Calculated properties

AlB3N4 (Imm2) by HSE06@PBE -> calculated direct gap Eg,dir 4.322 eV
tetragonal Ga2CuPSe2 (I-4m2, #119) by DFT-r2SCAN -> calculated direct gap Eg,dir 0.555 eV
monoclinic AlIn5P6 (Pm, #6) by DFT-r2SCAN -> calculated direct gap Eg,dir 1.384 eV
monoclinic HgCu2GeSeS2Te (Cm, #8), same cell size and shape as Cu2HgSiSeS2Te by DFT-HSE06 -> calculated direct gap Eg,dir 0.811 eV
monoclinic C2H2Cl4 (P21/c, #14) by DFT-r2SCAN -> calculated direct gap Eg,dir 5.674 eV
MoSSe (P3m1) by r2SCAN+D3(BJ) -> calculated direct gap Eg,dir 1.076 eV
tetragonal Cu2Sc2Sr3O5Se2 (I4/mmm, #139) by DFT-HSE06 -> calculated direct gap Eg,dir 2.793 eV; vs lab value: band gap 2.9 eV
monoclinic ordered Mg0.5Cd0.25Zn0.25Te (Cm, #8), uniaxial strain ∥ [001]: -1.5%, transverse dimensions constant by GLLB-SC -> calculated direct gap Eg,dir 2.494 eV